* TiVO4 [P2]: DFT-PBE volume 19.5 Å³ per atom
* Sn2SSe [R-3m], R-3m order with 25% unlike pairs: DFT-PBEsol volume 25.0 Å³ per atom
* Ge2 Pd3 Pt1 Si2 [Pm], 2 GPa: DFT-r2SCAN volume 15.4 Å³ per atom
* V3O4 [Fd-3m], +2.4% biaxial strain in the (001) plane: MACE-MPA-0 (machine-learned potential) volume 11.7 Å³ per atom
* ordered In0.25Ga0.25Al0.5As0.25Sb0.75 [Pm], -2% strain applied along the [010] axis: DFT-PBEsol volume 28.4 Å³ per atom
* Cs2Sn2Cl3I3 [P-4m2]: DFT-PBE volume 43.6 Å³ per atom
* Ag2 Ce1 P2 [P4/nmm]: MACE-MPA-0 (machine-learned potential) volume 20.3 Å³ per atom
* Mo1 N3 Ti2 [P-3m1]: MACE-MPA-0 (machine-learned potential) volume 9.8 Å³ per atom
* Cd2SeTe [P3m1]: DFT (LDA) volume 29.7 Å³ per atom
* ordered Ga0.5Al0.5N [P3m1], P3m1 ordered phase, 12% dissimilar pairs: SevenNet-0+D3(BJ) (machine-learned potential) volume 10.9 Å³ per atom
* Hg1 Pb1 S2 [P3m1]: r2SCAN+rVV10 volume 29.8 Å³ per atom
* Ga5 La2 Ni5 [Amm2]: DFT-PBE volume 16.9 Å³ per atom
* ordered LiInS0.5Se1.5 [C2]: MACE-MPA-0 (machine-learned potential) volume 26.0 Å³ per atom
* body-centered cubic V, 10 GPa: r2SCAN+rVV10 volume 12.6 Å³ per atom [measured: V (Im-3m) at ambient pressure: volume 13.85 Å³/atom (diffraction)]
* CuAu-ordered AlGaAs2 [P-4m2]: PET-OMat-S (machine-learned potential) volume 23.7 Å³ per atom
* CoPt2Ni [Cmmm], +0.75% biaxial strain in the (100) plane: PET-OMat-S (machine-learned potential) (remark: not the ground state) volume 13.5 Å³ per atom
* Ag1 As4 Cu3 S4 [Pm], -2% equibiaxial strain in (001): DFT-PBEsol volume 19.4 Å³ per atom
* ilmenite-type ZnGeO3 [R-3], +1% uniaxial strain along [1-100]: PET-OMat-S (machine-learned potential) volume 10.4 Å³ per atom
* FePtNi2 [R-3m]: EAM (force field) volume 11.9 Å³ per atom
* Sr5Ta2V2O15 [P-3m1]: PBE+U volume 13.0 Å³ per atom
* Cr1 F7 K3 [P4/mbm], (100)-layered antiferromagnetic order: DFT-PBE volume 16.5 Å³ per atom
* Ba1 Ca1 O4 Ti1 [I4mm]: MACE-MPA-0 (machine-learned potential) volume 14.4 Å³ per atom
* ordered Mg0.875Hg0.125Se0.75Te0.25 [Amm2]: DFT (LDA) volume 27.5 Å³ per atom
* ordered Cd0.25Hg0.25Zn0.5S [P1], Cm ordered phase, 54% dissimilar pairs: PET-OMat-S (machine-learned potential) volume 23.2 Å³ per atom